LAK run on sodium bismuth sulfide, (11-20)-oriented slab, thickness ≈ 8 Å, indexed as {110} in the underlying cubic cell finished: ionization potential (IP) = 4.98 eV
PBE run on chalcopyrite copper indium diselenide, (110)-oriented surface, 4.2 Å thick layer finished: ionization potential (IP) = 5.27 eV; vs measured: CuInSe2 (I-42d): ionisation energy = 5.65 eV (single crystal, (011) face, photoelectron spectroscopy)
PBEsol run on S4 Sn1 Zr1 (P2/m), freestanding sheet, 3L finished: ionization potential (IP) = 6.54 eV
r2SCAN run on Cd2 S1 Se2 Zn1 (I-4m2), (100)-oriented surface, 10.5 Å thick layer finished: ionization potential (IP) = 5.94 eV
PBE run on dicopper tin trisulfide (Cc), (010)-oriented surface, 17.1 Å thick layer finished: ionization potential (IP) = 4.93 eV; vs measured: Cu2SnS3 (Cc): ionisation energy = 5.18 eV (powder, photoemission yield spectroscopy)
r2SCAN run on NaCl-type cesium iodide, (001)-oriented surface, 3.8 Å thick layer finished: ionization potential (IP) = 5.57 eV; vs measured: CsI (Pm-3m): ionisation energy = 6.4 eV (photoemission threshold)
PBEsol run on orthorhombic sodium tetrafluoroborate, (001)-oriented surface, 10.4 Å thick layer finished: ionization potential (IP) = 9.23 eV
PBE+D3(BJ) run on Br4 Nb2 S3 Se1 (Cm), freestanding sheet, 2L finished: ionization potential (IP) = 5.45 eV
HSE06 run on AgCuCl2 (P3m1), (11-20) surface, 7.9 Å film finished: ionization potential (IP) = 6.61 eV
r2SCAN run on Al2 Ga3 In1 Sb6 (Cm), (010)-oriented surface, 19.7 Å thick layer finished: ionization potential (IP) = 4.81 eV
PBE0 run on ordered In₀.₅Sc₀.₅N (Cm), (010)-oriented surface, 8.9 Å thick layer finished: ionization potential (IP) = 5.38 eV
r2SCAN run on cesium hexafluoroarsenate (R-3), (11-20)-oriented surface, 3.7 Å thick layer finished: ionization potential (IP) = 9.50 eV
HSE06@PBE run on Mg3ICl5 (P31m), sheet, 2 layers (remark: doubtful) finished: ionization potential (IP) = 7.87 eV
PBE+D3 run on S1 Se1 Sn1 (Cm), freestanding sheet, number of layers: 1 (remark: doubtful) finished: ionization potential (IP) = 6.29 eV
r2SCAN+D3(BJ) run on ordered NaLiTe₀.₅Se₀.₅ (R3m), (11-20)-oriented surface, 7.1 Å thick layer finished: ionization potential (IP) = 4.81 eV
PBEsol+D3 run on vacancy-ordered double perovskite cesium tellurium chloride, (111)-oriented surface, 18.1 Å thick layer finished: ionization potential (IP) = 6.09 eV
HSE06@PBE run on barium selenite (P2₁/m), (010)-oriented surface, 5.6 Å thick layer finished: ionization potential (IP) = 7.27 eV
HSE06@PBE run on β-platinum(II) iodide, (110)-oriented surface, 10.3 Å thick layer finished: ionization potential (IP) = 5.73 eV
PBE+D3(BJ) run on S5 Se1 Sn3 (Cm), freestanding sheet, 2L (remark: doubtful) finished: ionization potential (IP) = 6.18 eV
PBE run on ordered Cd₀.₅Zn₀.₅O (P3m1), (11-20)-oriented surface, 3.4 Å thick layer finished: ionization potential (IP) = 5.87 eV
LDA run on Bi1 Sb1 Se2 Te1 (R3m), freestanding sheet, number of layers: 1 finished: ionization potential (IP) = 5.81 eV
PBEsol run on Al3 N1 P2 (P3m1), (11-20)-oriented surface, 7.2 Å thick layer finished: ionization potential (IP) = 5.55 eV
WC run on rock-salt scandium nitride, (001)-oriented surface, 4.5 Å thick layer finished: ionization potential (IP) = 3.34 eV
HSE06@PBE run on bismuth telluride (R-3m), freestanding sheet, 2L finished: ionization potential (IP) = 5.06 eV; vs measured: Bi2Te3 (R-3m): ionisation energy = 5.3 eV (photoemission threshold)
LDA run on Al1 N3 Sc1 Y1 (P3m1), (11-20)-oriented surface, 9.5 Å thick layer finished: ionization potential (IP) = 3.47 eV
r2SCAN+rVV10 run on cubic zinc sulfide, (110)-oriented surface, 3.8 Å thick layer finished: ionization potential (IP) = 6.33 eV; vs measured: ionisation energy = 7.5 eV ((110) face, photoemission)
PBE run on O4 Ru1 W1 (P-42₁m), (100)-oriented surface, 9.5 Å thick layer finished: ionization potential (IP) = 5.63 eV
HSE06 run on thorium silicate, (110)-oriented slab, roughly 13 angstroms thick finished: ionization potential (IP) = 8.14 eV
HSE03 run on ordered InP₀.₄Sb₀.₆ (Imm2), (100)-oriented surface, 8.9 Å thick layer finished: ionization potential (IP) = 5.11 eV
HSE06@PBE run on SiO2, (100) film, about 8 Å thick finished: ionization potential (IP) = 10.04 eV
PBE run on ordered Al₀.₅Ga₀.₅As (P-4m2), (100)-oriented surface, 18.3 Å thick layer finished: ionization potential (IP) = 5.09 eV
r2SCAN run on ordered Mg₀.₅Cd₀.₅S₀.₅Se₀.₅ (P3m1), (11-20)-oriented surface, 4.2 Å thick layer finished: ionization potential (IP) = 6.61 eV